optB86b-vdW predicts that monoclinic zirconium triselenide [P21/m] has a magnetic moment of 0.00 μB/atom.

r2SCAN+U gives Ba2CmMoO6 [P-1] a calculated smallest valence-to-conduction band separation at the same k-point of 0.90 eV.

r²SCAN gives tetragonal BeCd4S5 [I-4] a compression modulus of 66 GPa.

GGA-PBEsol predicts that monoclinic AlGe5La5Th [P21/m] has a magnetic moment of 0.00 μB/atom.

r2SCAN+U gives cubic Mg3NiO4 [Pm-3m] a crystal density of 4.38 g/cm3 and a decomposition energy (negative if stable) of -5 meV atom⁻¹.

r²SCAN gives ScAu2In [P2/m] a cell volume per atom of 19.8 Å³/atom. In experiments on ScAu2In (Fm-3m), the volume is 18.73 Å³/atom (diffraction).

r2SCAN+rVV10 gives tetragonal RaSSbTh(001) [P4/nmm] a work function φ of 1.91 eV.

r²SCAN gives monoclinic N5ORbZr5 [P21/m] a cell volume per atom of 13.3 Å³/atom.